Relaxed structures from a DFT study of Pt on La's site in La2O3 (P-3m1)

They can include metastable forms and reference structures, such as a clean host or a free molecule. Learned potentials proposed many of the starting structures, and made any amorphous part.

A periodic cell (La47O72Pt, charge +5, atomic moments summing to 1.8 μB), relaxed in r2SCAN with forces of up to 0.16 eV/Å left:
120
Lattice="-11.8058 -6.8161 0 0 -13.6322 0 -7.8705 0 12.2532" pbc="T T T"
O -9.822 -10.211 0.005
O -3.889 -6.87 0.022
O -7.937 -13.667 0.086
O -3.788 -13.555 0.065
O -8.028 -6.785 0.074
O -10.347 -17.409 0.189
O -11.785 -13.96 0.236
O -1.424 -10.573 0.187
Pt -11.795 -18.457 1.184
La -5.928 -14.792 1.502
La -9.803 -14.705 1.502
La -11.794 -11.367 1.5
La -7.831 -11.37 1.522
La -3.868 -11.418 1.484
La -9.799 -8.012 1.484
La -5.881 -7.982 1.496
La -1.99 -7.901 1.478
La -7.95 -4.617 1.479
La -3.972 -4.546 1.472
La -1.993 -1.182 1.46
O -7.923 -15.969 2.078
O -5.839 -12.498 2.137
O -1.511 -12.462 2.117
O -11.803 -9.082 2.079
O -3.878 -9.142 2.077
O -10.292 -5.663 2.131
O -5.967 -5.681 2.091
O -1.982 -5.685 2.108
O -3.941 -2.269 2.123
O -9.81 -12.495 2.17
O -7.854 -9.101 2.17
O -11.789 -17.077 2.595
O -11.803 -17.815 3.799
O -13.633 -14.797 3.84
O -3.849 -11.417 3.842
O -7.963 -4.62 3.828
O -9.963 -14.796 3.878
O -5.952 -14.793 3.926
O -11.802 -11.328 3.898
O -5.845 -7.963 3.924
O -13.789 -7.915 3.859
O -9.812 -7.92 3.891
O -3.967 -4.551 3.898
O -7.832 -11.377 4.003
La -7.927 -15.953 4.565
La -13.788 -12.471 4.575
La -9.843 -12.48 4.6
La -5.84 -12.52 4.583
La -11.811 -9.071 4.552
La -7.847 -9.072 4.596
La -3.863 -9.112 4.563
La -5.931 -5.671 4.562
La -3.934 -2.279 4.57
La -13.763 -19.331 4.667
La -9.849 -5.696 4.684
La -11.814 -15.711 5.011
O -15.635 -20.421 6.02
O -11.825 -6.593 5.96
O -13.735 -17.072 6.057
O -7.934 -13.766 6.13
O -15.628 -13.648 6.114
O -11.854 -13.553 6.091
O -13.798 -10.196 6.051
O -9.885 -10.173 6.103
O -5.757 -10.199 6.108
O -7.936 -6.757 6.061
O -9.87 -3.478 6.064
O -5.988 -3.482 6.074
La -7.855 -11.373 7.541
La -15.753 -18.143 7.633
La -15.738 -11.371 7.614
La -11.792 -11.288 7.605
La -5.837 -8.005 7.628
La -13.871 -7.926 7.633
La -7.853 -4.646 7.644
La -5.973 -1.199 7.597
La -9.748 -14.757 7.693
La -13.77 -14.657 7.701
La -9.809 -7.996 7.652
La -11.812 -4.553 7.692
O -11.782 -15.87 8.234
O -5.879 -12.553 8.182
O -9.856 -12.49 8.226
O -7.835 -9.078 8.217
O -15.656 -15.872 8.339
O -13.735 -12.409 8.338
O -15.794 -9.099 8.269
O -11.869 -8.986 8.262
O -13.802 -5.653 8.325
O -9.863 -5.735 8.337
O -5.866 -5.749 8.306
O -7.879 -2.399 8.331
O -7.852 -11.378 9.88
O -15.809 -18.122 10.143
O -9.757 -14.767 10.119
O -13.702 -14.687 10.139
O -15.736 -11.376 10.1
O -11.734 -11.255 10.123
O -17.792 -7.988 10.083
O -13.876 -7.905 10.104
O -11.813 -4.542 10.124
O -17.67 -14.867 10.162
O -9.835 -8.055 10.158
O -7.856 -4.691 10.17
La -17.751 -19.346 10.642
La -15.604 -15.851 10.735
La -11.748 -15.896 10.737
La -17.631 -12.566 10.736
La -9.795 -12.475 10.664
La -7.845 -9.181 10.714
La -15.815 -9.108 10.731
La -11.941 -8.992 10.688
La -9.891 -5.738 10.741
La -13.832 -5.619 10.75
La -7.868 -2.439 10.728
La -13.706 -12.389 10.757
O -13.803 -17.031 12.212
O -7.865 -13.249 12.221
O -13.736 -10.235 12.238
O -9.84 -3.382 12.228

A periodic cell (La47O72Pt, charge +4, atomic moments summing to 0.9 μB), relaxed in r2SCAN with forces of up to 0.12 eV/Å left:
120
Lattice="-11.8058 -6.8161 0 0 -13.6322 0 -7.8705 0 12.2532" pbc="T T T"
O -9.827 -10.222 0.001
O -3.887 -6.871 0.026
O -7.938 -13.665 0.09
O -3.811 -13.56 0.061
O -7.998 -6.792 0.071
O -10.265 -17.391 0.174
O -11.786 -13.96 0.245
O -1.506 -10.555 0.177
Pt -11.794 -18.429 1.17
La -5.92 -14.78 1.512
La -9.801 -14.714 1.51
La -11.795 -11.358 1.51
La -7.832 -11.358 1.535
La -3.831 -11.406 1.503
La -9.811 -7.967 1.517
La -5.887 -7.97 1.508
La -1.986 -7.912 1.491
La -7.98 -4.608 1.499
La -3.97 -4.536 1.492
La -1.98 -1.141 1.499
O -7.914 -15.958 2.101
O -5.842 -12.49 2.147
O -1.565 -12.463 2.143
O -11.801 -9.072 2.099
O -3.883 -9.129 2.101
O -5.959 -5.677 2.11
O -1.981 -5.685 2.12
O -3.933 -2.257 2.143
O -9.811 -12.494 2.179
O -7.862 -9.087 2.189
O -10.236 -5.661 2.156
O -11.792 -17.052 2.559
O -11.8 -17.787 3.787
O -13.634 -14.792 3.854
O -9.956 -14.79 3.888
O -5.947 -14.785 3.942
O -3.854 -11.404 3.87
O -11.801 -11.326 3.908
O -5.847 -7.957 3.942
O -13.787 -7.93 3.902
O -9.813 -7.931 3.934
O -7.953 -4.606 3.859
O -3.963 -4.546 3.915
O -7.833 -11.37 4.013
La -13.734 -19.314 4.626
La -7.92 -15.943 4.584
La -13.787 -12.471 4.587
La -9.84 -12.477 4.609
La -5.838 -12.512 4.591
La -11.809 -9.075 4.577
La -7.842 -9.065 4.616
La -3.866 -9.101 4.581
La -9.875 -5.677 4.642
La -5.93 -5.668 4.575
La -3.937 -2.274 4.593
La -11.809 -15.714 5.015
O -15.655 -20.425 6.048
O -11.825 -6.57 5.964
O -13.729 -17.055 6.074
O -7.936 -13.759 6.141
O -15.622 -13.644 6.118
O -11.851 -13.544 6.1
O -13.794 -10.211 6.072
O -9.885 -10.185 6.114
O -5.757 -10.195 6.115
O -7.91 -6.765 6.092
O -9.872 -3.463 6.08
O -5.983 -3.472 6.087
La -15.746 -18.147 7.63
La -15.732 -11.364 7.627
La -7.858 -11.371 7.554
La -11.792 -11.288 7.618
La -5.849 -7.999 7.638
La -13.869 -7.912 7.631
La -7.852 -4.643 7.64
La -5.962 -1.187 7.615
La -9.747 -14.753 7.711
La -13.771 -14.662 7.713
La -9.8 -7.982 7.653
La -11.809 -4.546 7.694
O -11.779 -15.862 8.248
O -9.855 -12.487 8.244
O -5.88 -12.541 8.195
O -7.839 -9.081 8.222
O -15.663 -15.873 8.341
O -13.736 -12.413 8.349
O -15.786 -9.093 8.278
O -11.862 -8.978 8.255
O -9.86 -5.726 8.342
O -5.861 -5.74 8.31
O -13.795 -5.648 8.332
O -7.874 -2.392 8.339
O -7.851 -11.373 9.893
O -15.793 -18.122 10.136
O -9.755 -14.764 10.134
O -13.711 -14.686 10.142
O -15.734 -11.371 10.105
O -11.743 -11.252 10.123
O -17.786 -7.978 10.095
O -13.864 -7.898 10.096
O -11.809 -4.536 10.128
O -17.673 -14.858 10.16
O -9.833 -8.041 10.153
O -7.854 -4.687 10.166
La -17.745 -19.327 10.665
La -15.611 -15.855 10.741
La -17.631 -12.557 10.742
La -9.794 -12.463 10.691
La -7.847 -9.184 10.738
La -15.805 -9.097 10.748
La -11.933 -8.99 10.692
La -9.889 -5.728 10.75
La -7.864 -2.433 10.741
La -11.751 -15.888 10.758
La -13.705 -12.387 10.774
La -13.827 -5.616 10.761
O -13.78 -17.013 12.209
O -7.862 -13.234 12.223
O -13.759 -10.21 12.228
O -9.832 -3.397 12.229

A periodic cell (La47O72Pt, charge +7, atomic moments summing to 5.2 μB), relaxed in r2SCAN:
120
Lattice="-11.8058 -6.8161 0 0 -13.6322 0 -7.8705 0 12.2532" pbc="T T T"
O -11.822 -19.845 0.142
O -10.361 -17.362 0.141
O -11.769 -13.899 0.114
O -3.724 -13.475 0.114
O -1.435 -10.52 0.144
O -8.114 -6.717 0.112
Pt -11.806 -18.181 1.247
La -3.934 -4.549 1.443
La -9.852 -14.776 1.488
La -5.908 -14.761 1.464
La -11.79 -11.366 1.466
La -7.87 -11.364 1.503
La -3.927 -11.374 1.487
La -5.909 -7.966 1.466
La -1.926 -7.979 1.468
La -9.832 -7.943 1.486
La -7.91 -4.572 1.468
La -1.969 -1.097 1.466
O -7.891 -15.93 2.069
O -9.829 -12.549 2.138
O -5.865 -12.47 2.136
O -11.813 -9.062 2.068
O -7.914 -9.075 2.135
O -3.904 -9.098 2.07
O -5.951 -5.659 2.068
O -1.964 -5.739 2.069
O -3.891 -2.247 2.067
O -13.255 -19.003 2.266
O -11.793 -16.513 2.266
O -10.365 -5.394 2.262
O -13.691 -14.814 3.833
O -13.778 -7.864 3.831
O -7.946 -4.596 3.832
O -3.934 -4.547 3.848
O -9.895 -14.823 3.864
O -5.9 -14.772 3.889
O -11.808 -11.368 3.889
O -3.867 -11.388 3.863
O -5.905 -7.952 3.888
O -9.851 -7.884 3.863
O -7.872 -11.364 3.968
La -7.829 -15.911 4.53
La -13.799 -12.509 4.54
La -11.828 -9.127 4.529
La -3.953 -9.053 4.53
La -5.898 -5.658 4.543
La -3.914 -2.293 4.541
La -9.844 -12.525 4.576
La -5.881 -12.493 4.574
La -7.886 -9.075 4.574
La -13.845 -19.353 4.683
La -11.802 -15.832 4.683
La -9.77 -5.726 4.682
O -11.806 -18.184 5.247
O -15.641 -20.404 6.035
O -11.811 -13.752 6.036
O -13.795 -10.166 6.023
O -7.956 -6.753 6.035
O -3.874 -6.827 6.019
O -5.935 -3.458 6.02
O -13.843 -16.965 6.14
O -7.907 -13.729 6.083
O -5.809 -10.21 6.083
O -9.906 -10.148 6.084
O -11.835 -6.899 6.13
O -9.744 -3.399 6.14
La -7.87 -11.364 7.528
La -15.74 -11.363 7.59
La -11.806 -11.243 7.594
La -5.801 -8.013 7.591
La -6.005 -1.201 7.593
La -15.797 -18.177 7.659
La -13.672 -14.654 7.659
La -9.806 -14.725 7.659
La -9.813 -8.008 7.662
La -13.923 -7.93 7.66
La -7.817 -4.696 7.66
La -11.804 -4.546 7.757
O -15.588 -15.886 8.247
O -5.91 -12.555 8.197
O -9.882 -12.466 8.199
O -7.82 -9.071 8.198
O -7.927 -2.42 8.249
O -11.749 -15.904 8.313
O -13.73 -12.406 8.273
O -15.841 -9.1 8.275
O -11.901 -8.969 8.257
O -5.842 -5.766 8.275
O -9.863 -5.735 8.314
O -13.803 -5.637 8.31
O -7.872 -11.366 9.881
O -15.833 -18.116 10.125
O -17.621 -14.885 10.092
O -13.642 -14.663 10.111
O -9.736 -14.726 10.128
O -15.739 -11.362 10.071
O -11.753 -11.234 10.093
O -9.847 -8.068 10.129
O -17.85 -7.975 10.094
O -13.932 -7.896 10.114
O -7.842 -4.718 10.113
O -11.805 -4.548 10.189
La -17.766 -19.333 10.648
La -9.824 -12.442 10.648
La -7.827 -9.133 10.649
La -15.549 -15.827 10.687
La -17.62 -12.597 10.727
La -13.733 -12.376 10.728
La -15.869 -9.117 10.728
La -11.971 -8.967 10.691
La -7.895 -2.484 10.69
La -11.715 -15.896 10.76
La -9.873 -5.769 10.76
La -13.828 -5.609 10.757
O -13.823 -17.012 12.203
O -15.754 -13.659 12.247
O -17.721 -10.21 12.247
O -13.745 -10.228 12.25
O -11.807 -6.877 12.207
O -9.785 -3.385 12.207

A periodic cell (La47O72Pt, charge +6, atomic moments summing to 2.7 μB), relaxed in r2SCAN with forces of up to 0.21 eV/Å left:
120
Lattice="-11.8058 -6.8161 0 0 -13.6322 0 -7.8705 0 12.2532" pbc="T T T"
O -9.838 -10.189 0.018
O -5.86 -10.237 0.002
O -3.892 -6.863 0.022
O -7.946 -13.661 0.091
O -3.766 -13.535 0.066
O -8.059 -6.766 0.069
O -10.394 -17.44 0.193
O -11.792 -13.974 0.224
O -1.401 -10.603 0.193
Pt -11.803 -18.468 1.177
La -5.947 -14.793 1.507
La -9.809 -14.682 1.507
La -7.839 -11.364 1.521
La -3.899 -11.412 1.486
La -11.803 -11.341 1.505
La -9.798 -8.018 1.493
La -5.874 -7.986 1.499
La -1.995 -7.877 1.48
La -7.93 -4.615 1.48
La -3.979 -4.54 1.47
La -2.012 -1.186 1.468
O -7.94 -15.968 2.076
O -5.85 -12.499 2.136
O -1.489 -12.46 2.138
O -11.814 -9.062 2.09
O -3.87 -9.137 2.077
O -10.321 -5.662 2.144
O -5.968 -5.687 2.093
O -1.986 -5.673 2.107
O -3.954 -2.261 2.124
O -9.824 -12.483 2.168
O -7.856 -9.091 2.168
O -11.793 -17.089 2.608
O -11.808 -17.817 3.804
O -13.634 -14.786 3.843
O -3.859 -11.413 3.841
O -7.965 -4.619 3.826
O -9.97 -14.786 3.882
O -5.967 -14.792 3.927
O -11.811 -11.313 3.902
O -5.842 -7.968 3.925
O -13.809 -7.907 3.865
O -9.814 -7.921 3.898
O -3.974 -4.547 3.894
O -7.84 -11.37 3.993
La -7.939 -15.955 4.563
La -13.796 -12.459 4.579
La -9.852 -12.467 4.603
La -5.854 -12.516 4.585
La -11.826 -9.054 4.558
La -7.845 -9.07 4.6
La -3.856 -9.107 4.561
La -5.931 -5.674 4.566
La -3.951 -2.281 4.577
La -13.781 -19.33 4.689
La -9.842 -5.703 4.703
La -11.816 -15.7 5.017
O -15.653 -20.412 6.028
O -13.74 -17.073 6.049
O -11.83 -6.594 5.956
O -7.937 -13.742 6.139
O -15.638 -13.64 6.113
O -11.851 -13.543 6.097
O -13.808 -10.191 6.057
O -9.879 -10.179 6.111
O -5.783 -10.209 6.117
O -7.936 -6.754 6.059
O -9.878 -3.475 6.056
O -5.986 -3.479 6.078
La -7.86 -11.365 7.545
La -15.755 -18.136 7.632
La -15.747 -11.367 7.615
La -11.807 -11.279 7.6
La -9.821 -7.994 7.649
La -5.838 -8 7.626
La -13.884 -7.925 7.636
La -7.853 -4.646 7.647
La -5.981 -1.2 7.592
La -9.753 -14.753 7.685
La -13.773 -14.647 7.702
La -11.816 -4.548 7.69
O -11.785 -15.865 8.23
O -9.862 -12.481 8.237
O -5.883 -12.546 8.196
O -7.842 -9.072 8.225
O -15.657 -15.866 8.335
O -13.745 -12.403 8.341
O -15.806 -9.095 8.275
O -11.879 -8.979 8.259
O -9.868 -5.734 8.331
O -5.871 -5.749 8.312
O -13.806 -5.649 8.322
O -7.887 -2.397 8.323
O -7.857 -11.377 9.899
O -15.813 -18.111 10.14
O -9.761 -14.761 10.113
O -13.7 -14.679 10.145
O -15.747 -11.369 10.11
O -11.746 -11.245 10.121
O -17.806 -7.985 10.08
O -13.892 -7.899 10.109
O -11.817 -4.533 10.125
O -17.671 -14.867 10.162
O -9.846 -8.052 10.153
O -7.864 -4.689 10.172
La -17.733 -19.354 10.625
La -9.826 -12.478 10.648
La -11.75 -15.891 10.731
La -15.601 -15.84 10.73
La -17.641 -12.566 10.736
La -7.852 -9.153 10.696
La -15.829 -9.102 10.73
La -11.955 -8.982 10.682
La -9.899 -5.737 10.736
La -13.833 -5.612 10.745
La -7.877 -2.44 10.722
La -13.719 -12.38 10.756
O -13.818 -17.038 12.226
O -7.876 -13.227 12.232
O -9.847 -3.36 12.238

A periodic cell (La23O36Pt, charge +6, atomic moments summing to 2.7 μB), relaxed in r2SCAN with forces of up to 0.50 eV/Å left:
60
Lattice="7.8705 0 -6.1266 -3.9353 6.8161 -6.1266 3.9353 6.8161 6.1266" pbc="T T T"
O 1.842 5.739 -8.222
O 5.845 5.716 -8.243
La 3.778 4.649 -7.656
La 5.64 8.041 -7.649
La 1.868 8.024 -7.463
O 3.935 7.024 -6.17
O 5.721 10.146 -6.188
O 2.023 10.176 -6.157
O -0.027 6.981 -6.103
O 7.765 0.637 -5.977
O 2.068 3.419 -6.034
O 7.932 6.527 -5.862
O 6.347 3.113 -5.499
Pt 7.674 2.023 -4.58
La 3.925 2.278 -4.595
La -2.024 5.612 -4.595
La 1.991 5.646 -4.576
La 5.944 5.82 -4.605
La 7.908 9.089 -4.56
La -0.017 8.94 -4.482
La 3.909 9.072 -4.459
La 5.764 12.451 -4.505
O 4.042 4.59 -4.055
O -0.053 4.622 -4.012
O -2.432 8.005 -3.991
O 7.773 11.408 -3.979
O 5.927 8.003 -3.869
O 6.216 1.059 -3.796
O 1.956 7.913 -3.842
O 3.851 11.363 -3.849
O 7.788 2.881 -2.83
O 3.949 2.305 -2.223
O 0.012 2.353 -2.199
O 6.076 5.718 -2.244
O 9.809 5.66 -2.179
O 2.008 5.594 -2.133
O -0.131 8.864 -2.07
O 7.958 9.193 -2.064
O 3.921 9.07 -1.971
O 1.797 12.499 -2.012
La 1.971 1.146 -1.552
La 4.093 4.594 -1.591
La -0.012 4.619 -1.544
La 9.864 7.945 -1.546
La 5.969 8.015 -1.451
La -0.093 11.157 -1.508
La 1.975 7.873 -1.432
La 3.818 11.37 -1.416
La 7.88 4.647 -1.203
O 2.213 3.248 -0.014
O 3.919 6.642 0.111
O 7.994 6.823 0.08
O 1.839 10.267 0.068
O 0.978 3.476 0.685
La 2.088 5.738 1.523
La 3.97 9.124 1.52
La 5.791 5.652 1.639
O 5.931 7.937 2.161
O 2.005 7.963 2.17
O 3.921 4.365 2.26

A periodic cell (La23O36Pt, atomic moments summing to 0.9 μB), relaxed in r2SCAN with forces of up to 0.13 eV/Å left:
60
Lattice="7.8705 0 -6.1266 -3.9353 6.8161 -6.1266 3.9353 6.8161 6.1266" pbc="T T T"
O 3.962 6.943 -12.046
Pt 3.945 8.017 -10.328
O 3.938 8.989 -8.569
O 1.902 5.694 -8.392
O 5.924 5.69 -8.359
La 3.921 4.561 -7.683
La 1.954 7.927 -7.636
La 5.91 7.912 -7.608
O 5.634 3.574 -6.31
O 3.881 6.904 -6.229
O 7.819 6.864 -6.193
O 2.022 10.082 -6.183
O 5.787 10.129 -6.171
O 1.958 3.436 -6.117
O 0.066 6.837 -6.114
La 3.905 2.343 -4.669
La 5.832 12.405 -4.665
La -1.945 5.573 -4.616
La 5.938 5.612 -4.616
La 1.933 5.683 -4.594
La 7.857 9.002 -4.601
La 0.027 9.131 -4.649
La 3.91 9.062 -4.619
O 5.933 1.174 -4.143
O -1.973 7.97 -4.081
O 3.909 4.581 -3.953
O 5.874 7.902 -3.966
O 7.84 11.294 -4.044
O 0.003 4.512 -3.918
O 7.935 4.758 -3.943
O 1.951 7.947 -3.92
O 3.881 11.344 -3.94
O 3.988 2.243 -2.256
O -0.035 9.085 -2.184
O 3.929 9.085 -2.154
O 7.836 9.06 -2.188
O -0.001 2.279 -2.112
O 1.934 5.695 -2.15
O 5.942 5.658 -2.149
O 1.948 12.559 -2.063
O 9.917 5.715 -2.025
La 7.902 4.502 -1.628
La 3.939 4.535 -1.522
La 1.954 7.943 -1.499
La 5.883 7.926 -1.52
La 0.032 11.309 -1.492
La 3.927 11.355 -1.501
La 2.005 1.241 -1.426
La -0.005 4.526 -1.418
La 9.823 8.046 -1.419
O 2.292 3.498 -0.142
O 3.979 6.835 0.036
O 1.974 10.217 0.004
O 7.839 6.825 0.066
La 2.027 5.659 1.55
La 5.923 5.758 1.539
La 3.933 9.07 1.534
O 4.006 4.55 2.23
O 1.972 7.941 2.21
O 5.9 7.992 2.213

A periodic cell (La23O36Pt, charge +7, net moment 6 μB), relaxed in HSE06 with forces of up to 0.11 eV/Å left:
60
Lattice="7.8705 0 -6.1266 -3.9353 6.8161 -6.1266 3.9353 6.8161 6.1266" pbc="T T T"
O 5.326 8.218 -9.981
O 5.805 5.643 -8.404
O 1.849 5.868 -8.324
La 3.741 4.592 -7.808
La 5.883 7.79 -7.554
La 1.835 8.038 -7.541
O 3.935 9.086 -6.975
O 2.138 3.477 -6.178
O 7.79 6.576 -6.13
O 3.956 6.711 -6.105
O -0.152 7.005 -6.138
O 6.011 10.342 -6.069
O 7.857 0.654 -5.982
O 6.489 3.089 -5.979
Pt 7.876 2.268 -4.893
La 3.94 2.361 -4.7
La -2.047 5.643 -4.697
La 1.947 5.625 -4.626
La 7.928 9.092 -4.628
La 5.802 12.692 -4.559
La 6.13 5.656 -4.549
La -0.124 8.902 -4.548
La 3.933 9.083 -4.486
O -0.082 4.586 -4.121
O 4.081 4.652 -4.123
O 7.707 11.427 -4.13
O 1.932 7.92 -3.962
O 5.943 7.929 -3.968
O 3.927 11.401 -3.976
O 6.445 1.509 -3.854
O 7.937 3.906 -3.856
O 0.003 2.273 -2.414
O 3.959 2.366 -2.289
O 9.917 5.615 -2.279
O 1.981 5.553 -2.209
O 6.125 5.679 -2.18
O -0.101 8.9 -2.182
O 7.97 9.163 -2.213
O 1.858 12.548 -2.215
O 3.937 9.087 -2.028
La 1.965 1.199 -1.679
La -0.053 4.508 -1.675
La 4.068 4.682 -1.674
La 9.899 7.928 -1.673
La 0.063 11.174 -1.674
La 1.979 7.846 -1.533
La 5.99 8.01 -1.535
La 3.841 11.402 -1.535
La 8.027 4.601 -1.435
O 3.9 6.636 -0.047
O 8.118 6.867 -0.004
O 1.833 10.347 -0.049
O 1.404 3.053 0.147
O 5.701 3.442 0.081
La 2.044 5.635 1.427
La 3.935 9.092 1.367
La 5.868 5.729 1.496
O 3.96 4.364 2.002
O 1.977 7.864 2.005
O 5.976 8.008 1.999

A periodic cell (La23O36Pt, charge +6, net moment 3 μB), relaxed in HSE06 with forces of up to 0.16 eV/Å left:
60
Lattice="7.8705 0 -6.1266 -3.9353 6.8161 -6.1266 3.9353 6.8161 6.1266" pbc="T T T"
O 5.896 5.623 -8.241
O 1.835 5.784 -8.244
La 3.785 4.662 -7.68
La 5.78 7.878 -7.616
La 1.864 8.03 -7.477
O 3.939 7.072 -6.252
O -0.086 7 -6.174
O 5.844 10.228 -6.235
O 7.843 0.382 -6.102
O 2.126 3.413 -6.114
O 7.883 6.453 -5.971
O 6.521 2.981 -5.878
Pt 7.876 1.913 -4.99
La 3.969 2.29 -4.642
La -1.988 5.609 -4.614
La 2.019 5.628 -4.598
La 5.997 5.871 -4.582
La 7.897 9.205 -4.624
La -0.124 8.92 -4.542
La 3.892 9.124 -4.539
La 5.867 12.623 -4.463
O 0.005 4.599 -4.059
O 4.121 4.615 -4.108
O 3.886 11.444 -4.015
O 7.782 11.462 -3.962
O 6.378 1.239 -3.899
O -2.459 7.932 -3.931
O 1.932 7.918 -3.944
O 5.914 8.049 -3.949
O 7.911 3.391 -3.567
O 0.028 2.282 -2.359
O 7.89 2.824 -2.412
O 9.774 5.684 -2.267
O 3.955 2.341 -2.247
O 2.069 5.557 -2.161
O 6.153 5.774 -2.231
O -0.097 8.873 -2.156
O 7.952 9.226 -2.176
O 1.791 12.502 -2.166
O 3.904 9.118 -2.066
La 1.973 1.151 -1.651
La 9.874 7.972 -1.678
La 0.033 4.514 -1.595
La 4.196 4.625 -1.648
La -0.119 11.169 -1.593
La 1.985 7.86 -1.544
La 5.982 8.11 -1.526
La 3.793 11.418 -1.521
La 7.96 4.854 -0.998
O 5.976 3.408 -0.122
O 8.123 6.997 0.02
O 1.812 10.363 0.019
O 3.893 6.65 0.067
O 1.418 2.939 0.257
La 2.04 5.766 1.447
La 3.982 9.113 1.428
La 5.737 5.658 1.581
O 1.969 7.971 2.043
O 3.842 4.358 2.117
O 5.969 7.939 2.073

A periodic cell (La23O36Pt, charge +5), relaxed in HSE06 with forces of up to 0.19 eV/Å left:
60
Lattice="7.8705 0 -6.1266 -3.9353 6.8161 -6.1266 3.9353 6.8161 6.1266" pbc="T T T"
O 5.884 5.632 -8.217
O 1.857 5.79 -8.245
La 3.794 4.636 -7.663
La 5.748 7.899 -7.651
La 1.873 8.036 -7.472
O 3.917 7.095 -6.259
O -0.075 6.979 -6.158
O 5.845 10.214 -6.245
O 7.821 0.373 -6.091
O 2.1 3.435 -6.135
O 6.381 3.008 -5.994
O 7.913 6.434 -5.926
Pt 7.847 1.956 -4.984
La 4.03 2.306 -4.631
La -1.998 5.616 -4.601
La 1.989 5.637 -4.567
La 6.006 5.827 -4.593
La 7.894 9.182 -4.623
La -0.145 8.921 -4.534
La 3.898 9.12 -4.546
La 5.904 12.657 -4.462
O 4.094 4.633 -4.085
O -0.006 4.592 -4.04
O 5.908 8.023 -3.958
O 3.919 11.447 -4.013
O 7.784 11.447 -3.956
O 6.332 1.276 -3.886
O -2.406 7.927 -3.938
O 1.925 7.926 -3.929
O 7.873 3.417 -3.597
O 0.057 2.269 -2.369
O 7.866 2.854 -2.432
O 9.79 5.679 -2.255
O 3.954 2.357 -2.21
O 6.155 5.756 -2.238
O 7.927 9.212 -2.195
O 1.815 12.502 -2.164
O 2.057 5.563 -2.13
O -0.097 8.87 -2.145
O 3.909 9.111 -2.072
La 1.97 1.155 -1.627
La 4.188 4.635 -1.626
La 9.889 8.012 -1.631
La -0.1 11.174 -1.578
La -0.003 4.474 -1.533
La 1.983 7.868 -1.532
La 5.986 8.093 -1.528
La 3.815 11.412 -1.517
La 7.978 4.857 -0.993
O 6.011 3.417 -0.116
O 8.101 7 0.031
O 1.805 10.349 -0.013
O 3.934 6.657 0.064
O 1.384 2.982 0.251
La 4.007 9.112 1.438
La 2.053 5.773 1.477
La 5.772 5.673 1.589
O 1.986 7.986 2.031
O 3.868 4.36 2.126
O 5.998 7.947 2.084

A periodic cell (La23O36Pt, charge +4, net moment 1 μB), relaxed in HSE06 with forces of up to 0.51 eV/Å left:
60
Lattice="7.8705 0 -6.1266 -3.9353 6.8161 -6.1266 3.9353 6.8161 6.1266" pbc="T T T"
O 3.914 9.529 -8.461
O 1.862 5.806 -8.254
O 5.889 5.652 -8.219
La 3.796 4.656 -7.671
La 5.729 7.958 -7.672
La 1.946 8.094 -7.574
O 3.916 7.096 -6.254
O 2.072 3.463 -6.164
O 5.868 10.236 -6.203
O 7.832 0.461 -6.136
O -0.118 6.939 -6.091
O 6.393 3.053 -5.967
O 7.926 6.41 -5.894
Pt 7.859 2.028 -4.944
La 4.027 2.299 -4.633
La -1.982 5.645 -4.59
La 1.967 5.658 -4.595
La 5.997 5.8 -4.605
La -0.139 8.939 -4.571
La 7.896 9.179 -4.611
La 3.899 9.114 -4.528
La 5.883 12.63 -4.501
O 4.068 4.623 -4.097
O -0.009 4.583 -4.038
O 3.915 11.425 -3.968
O 7.794 11.451 -3.958
O 6.284 1.248 -3.92
O -2.406 7.946 -3.94
O 1.932 7.93 -3.918
O 5.918 8.012 -3.949
O 7.857 3.41 -3.573
O 0.04 2.279 -2.385
O 3.961 2.36 -2.223
O 9.82 5.679 -2.246
O 6.115 5.755 -2.245
O -0.09 8.885 -2.152
O 7.931 9.215 -2.174
O 1.832 12.505 -2.156
O 2.041 5.576 -2.145
O 3.913 9.098 -2.063
La 1.958 1.175 -1.597
La 4.152 4.642 -1.623
La 9.9 8.003 -1.613
La -0.067 11.181 -1.571
La 0.008 4.469 -1.521
La 1.978 7.871 -1.527
La 5.991 8.079 -1.519
La 3.835 11.42 -1.504
La 7.968 4.775 -1.112
O 5.97 3.436 -0.078
O 8.07 6.947 0.02
O 1.812 10.316 -0.009
O 3.921 6.64 0.056
O 1.487 2.983 0.2
La 3.987 9.105 1.432
La 2.052 5.729 1.485
La 5.799 5.671 1.577
O 1.979 7.964 2.046
O 3.891 4.375 2.144
O 5.989 7.962 2.062

A periodic cell (La23O36Pt, charge +3, net moment 2 μB), relaxed in HSE06 with forces of up to 0.22 eV/Å left:
60
Lattice="7.8705 0 -6.1266 -3.9353 6.8161 -6.1266 3.9353 6.8161 6.1266" pbc="T T T"
O 5.223 8.31 -10.01
O 5.939 5.717 -8.443
O 1.845 5.813 -8.294
La 3.826 4.678 -7.729
La 1.924 8.088 -7.614
La 5.895 7.797 -7.443
O 3.968 9.055 -7.199
O 2.145 3.442 -6.157
O 4.186 6.432 -6.071
O 7.802 6.52 -6.133
O -0.315 7.013 -6.068
O 6.132 10.535 -6.085
O 7.804 0.577 -6.03
O 6.51 3.1 -5.994
Pt 7.848 2.291 -4.916
La 2.109 5.571 -4.655
La -1.947 5.675 -4.69
La 3.947 2.234 -4.629
La 6.022 5.658 -4.552
La -0.007 9.011 -4.649
La 3.954 9.099 -4.646
La 7.903 9.241 -4.62
La 5.883 12.616 -4.624
O 0.02 4.574 -4.143
O 4.091 4.489 -3.958
O 2.022 7.901 -4.036
O 5.942 7.997 -4.006
O 3.887 11.364 -4.024
O 7.841 11.512 -3.975
O 6.316 1.461 -3.879
O 7.881 4.015 -3.862
O -0.03 2.285 -2.427
O 9.832 5.679 -2.276
O 3.892 2.255 -2.247
O 2.019 5.58 -2.225
O -0.053 8.897 -2.217
O 7.956 9.198 -2.191
O 1.848 12.5 -2.207
O 6.069 5.731 -2.134
O 3.938 9.096 -2.09
La 0.016 4.51 -1.667
La 1.894 1.165 -1.614
La 4.088 4.584 -1.574
La 2.005 7.84 -1.585
La 9.878 7.937 -1.648
La -0.049 11.185 -1.61
La 3.831 11.399 -1.589
La 5.999 8.038 -1.549
La 8.008 4.515 -1.439
O 5.527 3.397 0.045
O 3.867 6.667 -0.038
O 8.145 6.949 0.022
O 1.858 10.361 -0.007
O 1.468 3.144 0.092
La 3.918 9.072 1.379
La 1.921 5.626 1.465
La 5.772 5.635 1.485
O 1.921 7.913 2.002
O 5.916 7.929 2.01
O 3.834 4.439 2.13
